First-principles data

Calculations on InGaPSb in P21/m with DFT (r2SCAN) yield a DOS within ~0.2 eV of EF of 0.324 states/eV per atom. With hybrid DFT (HSE06), we obtain for AlGa4ScSb6 in P3m1 a computed minimum direct band gap of 0.976 eV. With DD-r²SCANH, we obtain for PtCaO3 in Cmcm a computed band gap of 2.90 eV. With DFT (LDA), we obtain for Pt2Cs4S2TeSe in Cm (remark: doubtful) a total (electronic + ionic) dielectric constant of 10.2. Calculations on TaIr2In in Fm-3m with DFT (LDA) yield an atomic volume of 16.0 Å3/atom. With PET-OMat-S (machine-learned potential), we obtain for CuAg3Cl4 in I-42m an atomic volume of 25.4 Å3/atom. With rVV10, we obtain for Ta2PdS4Se2 in C2/m (remark: without LO-TO splitting) a highest-frequency Γ mode without LO–TO splitting of 353 1/cm. Calculations on Sn2SrTe3 in P-3m1 with DFT (r2SCAN) yield a calculated density of 5.679 g/cm3, an average nearest-neighbor distance ⟨dNN⟩ of 3.236 Å, an a-axis lattice constant of 4.594 Å, a unit-cell parameter c of 11.32 Å and a Sr-site bond length averaged over the 6 nearest neighbours of 3.330 Å. With DFT (r2SCAN), we obtain for MgZn5Te6 in Pmm2 an a-axis lattice constant of 4.358 Å, a b of 13.12 Å, a unit-cell parameter c of 6.173 Å, a calculated density of 5.256 g/cm3 and an average nearest-neighbor distance ⟨dNN⟩ of 2.659 Å. In the lab, unstrained TiN (Fm-3m) shows a volume of 9.49 Å³/atom (diffraction). Calculations on δ-TiN (-1% biaxial strain in the (111) plane) with SCAN+rVV10 yield an atomic volume of 9.3 Å3/atom. With mBEEF, we obtain for PtCuCa2N in P4/mmm an atomic volume of 18.2 Å3/atom. Calculations on Li4Rh2La in I4/mmm with MACE-MPA-0 (machine-learned potential) yield a formation enthalpy of -0.12 eV per atom. Calculations on ordered Ti0.75Zr0.25 in P-6m2 with hybrid DFT (HSE06) yield a formation enthalpy of 0.07 eV per atom. Calculations on zincite (ZnO) (+1.6% biaxial strain in the (11-20) plane) with DFT-PBEsol yield a strain energy per atom of 2.911 meV atom⁻¹ and an avg. in-plane stress (+ = tension) of 3.061 GPa. Calculations on NaAlO2 in I-42d with DFT (r2SCAN) yield an atomic volume of 12.1 Å3/atom. Calculations on Sn6AuNi5 in R-3 (-2.25% biaxial strain in the (0001) plane) with OFR2 yield a DOS within ~0.4 eV of EF of 0.477 states/eV per atom. With DFT-PBEsol, we obtain for Cs2B2ZrO6 in R-3m (remark: doubtful: it relaxed to a cell whose proportions differ from the given one's by over 8%; without LO-TO splitting) a highest-frequency Γ mode without LO–TO splitting of 1179 1/cm. Calculations on KNaS in Pnma with DFT (r2SCAN) yield a calculated density of 1.518 g/cm3, an average nearest-neighbor distance ⟨dNN⟩ of 2.779 Å, an a-axis lattice constant of 10.18 Å, a b of 6.026 Å, a unit-cell parameter c of 6.719 Å and a Na-site bond length averaged over the 2 nearest neighbours of 2.615 Å. Calculations on LaBa3C4 in I4/mmm (on the lattice of Ba3LaO4) with DFT (r2SCAN) (remark: doubtful: a missing or small moment may come from starting with too little spin, or none) yield a DOS within ~0.2 eV of EF of 0.856 states/eV per atom. Calculations on Ga6Ir2CeLa in Amm2 (+2% biaxial strain in the (001) plane, other dimensions held) with DFT-PBEsol yield a lowest Γ-point phonon frequency excluding acoustic modes (imaginary reported as negative) of 43.37 1/cm. With DFT (r2SCAN), we obtain for HgNaTe in C2/m a frequency of the highest optical mode at Γ in the computed cell of 196.2 1/cm. With N12, we obtain for BiSO3F in P21/m a computed band gap of 3.26 eV. With PET-MAD-S 1.6 (machine-learned potential), we obtain for BiPbK2Sb in Ima2 a Voigt–Reuss–Hill shear modulus of 5.89 GPa, an E_Hill of 15.33 GPa, a frequency of the highest optical mode at Γ in the computed cell of 141.2 1/cm, an energy of mixing ΔE_mix (reference states: K2PbSb2 and K2PbBi2, both in space group Ibam) of 0.369 meV atom⁻¹, a Poisson's ratio from the Hill-averaged bulk and shear moduli of 0.303 and a longitudinal wave velocity of the polycrystalline aggregate of 2.108 km s⁻¹. With AM05, we obtain for ReSrGe in P4/nmm (remark: doubtful: it includes the strain energy of another functional's geometry) a formation enthalpy of -0.07 eV per atom. With DFT (LDA), we obtain for YTiP2 in R-3m an atomic volume of 17.7 Å3/atom. Calculations on SnZn2SiAs4 in I-4 with DD-r²SCANH yield a computed band gap of 1.36 eV. With rev-vdW-DF2, we obtain for Cu5Au3 in Cmmm (at 12 GPa) a DOS within ~0.2 eV of EF of 0.276 states/eV per atom. Calculations on NiSc2As in Amm2 (-2% biaxial strain in the (001) plane) with DFT (r2SCAN) yield an atomic volume of 17.2 Å3/atom. With SevenNet-0 (machine-learned potential), we obtain for ZrTaC in P31m a C44 of 61.38 GPa, a Poisson's ratio from the Hill-averaged bulk and shear moduli of 0.387, a longitudinal wave velocity of the polycrystalline aggregate of 5.239 km s⁻¹, a transverse sound velocity vt of the polycrystalline aggregate of 2.250 km s⁻¹ and a θD^el of 305.1 K. With DFT (r2SCAN), we obtain for AuNiTaTi in P4mm a phonon-limited in-plane resistivity ρab at 300 K of 12.37 uOhm cm, a ρph(300 K) along c of 27.05 uOhm cm, an e-ph coupling constant of 0.244 and a mean free path of electrons at 300 K of 8.780 nm. Calculations on ordered Y2Se0.5S2.5 in P-1 with DFT (r2SCAN) yield a formation enthalpy of -2.38 eV per atom. Calculations on TiLiNaF6 in P312 with PET-MAD-S 1.6 (machine-learned potential) yield a formation enthalpy of -3.49 eV per atom.